First-principles data

PET-MAD-S 1.6 (machine-learned potential) run on AlAu3Ga2Te6 (Cm) finished: atomic volume = 30.8 Å^3/atom
GGA-PBEsol run on Al3PSb2 (Imm2) finished: atomic volume = 26.0 Å^3/atom
SevenNet-l3i5 (machine-learned potential) run on GeO7Sc2Si (Cm) finished: atomic volume = 12.3 Å^3/atom
GGA-PBEsol run on IrPtSi2 (P2_1/m) finished: atomic volume = 14.5 Å^3/atom
GGA-PBEsol run on Co2Fe3 (Fmmm) finished: atomic volume = 10.9 Å^3/atom
PBE+D3(BJ) run on LiN3Na2O6 (Imm2) finished: atomic volume = 12.5 Å^3/atom
r²SCAN run on α-Sc finished: atomic volume = 25.0 Å^3/atom [measured: volume = 24.97 Å³/atom (diffraction)]
r²SCAN run on GeHfO8TiZr (I-4) finished: atomic volume = 10.5 Å^3/atom
GGA-PBEsol run on Ge3SnTe4 (Pm-3m) finished: atomic volume = 27.1 Å^3/atom
PBE+D3(BJ) run on beta-GaS finished: atomic volume = 21.8 Å^3/atom [measured: volume = 21.57 Å³/atom (diffraction)]
GGA-PBE run on As2PbPd2 (P4/nmm) finished: atomic volume = 20.4 Å^3/atom
PBE+D3 run on BrClCsIPb (Pmmm) finished: atomic volume = 43.4 Å^3/atom
PBE+D3(BJ) run on Mo4S5SeTe2 (Pm) finished: atomic volume = 19.2 Å^3/atom
GGA-PBEsol run on MoNiSi4 (C2/m) finished: atomic volume = 14.2 Å^3/atom
GGA-PBEsol run on CGeSi3 (Cm) finished: atomic volume = 16.1 Å^3/atom
PET-OMat-S (machine-learned potential) run on scheelite-type PbWO4 (I41/a) finished: atomic volume = 15.8 Å^3/atom [measured: volume = 15.04 Å³/atom (290 K, diffraction)]
rev-vdW-DF2 run on Al4As3P (P-43m) finished: atomic volume = 22.8 Å^3/atom
GGA-PBE run on Na4Ta2NbBiO12 (I4/mmm) finished: atomic volume = 13.0 Å^3/atom
LDA run on monoclinic GaInO3 finished: atomic volume = 12.2 Å^3/atom [measured: GaInO3 (P63/mmc): volume = 11.42 Å³/atom (diffraction)]
GGA-PBEsol run on Cl3In4N3 (Cm) finished: atomic volume = 20.6 Å^3/atom
rev-vdW-DF2 run on CCdN2 (C2/m) finished: atomic volume = 13.5 Å^3/atom [measured: CCdN2 (R-3m): volume = 13.10 Å³/atom (diffraction)]
rVV10 run on 1T-CrTe2 finished: atomic volume = 26.7 Å^3/atom
GGA-PBE run on scheelite-type LuO4V finished: atomic volume = 11.5 Å^3/atom [measured: LuO4V (I41/amd): volume = 12.80 Å³/atom (298 K, diffraction)]
GGA-PBEsol run on CSi2 (P-3m1) finished: atomic volume = 12.8 Å^3/atom
GGA-PBE run on BaO6SrTi2 (Cm) finished: atomic volume = 12.9 Å^3/atom
SevenNet-l3i5 (machine-learned potential) run on Bi2O2Se (I4/mmm) finished: atomic volume = 19.1 Å^3/atom [measured: volume = 18.49 Å³/atom (diffraction)]
PBE+D3(BJ) run on BaS2 (Cmcm) finished: atomic volume = 30.9 Å^3/atom [measured: BaS2 (C2/c): volume = 29.04 Å³/atom (diffraction)]
PBE+D3(BJ) run on AlTe4V (P2/m) finished: atomic volume = 25.3 Å^3/atom
r²SCAN run on NaCl-type LuS finished: atomic volume = 19.3 Å^3/atom [measured: volume = 19.21 Å³/atom (diffraction)]
SevenNet-l3i5 (machine-learned potential) run on anti-CdI2-type Ag2O finished: atomic volume = 14.9 Å^3/atom [measured: Ag2O (Pn-3m): volume = 17.98 Å³/atom (diffraction)]
LDA run on Ag2Ga2SSe3 (C2) finished: atomic volume = 22.8 Å^3/atom
PET-OMat-S (machine-learned potential) run on RuNiSi4 (P4/mmm) finished: atomic volume = 14.3 Å^3/atom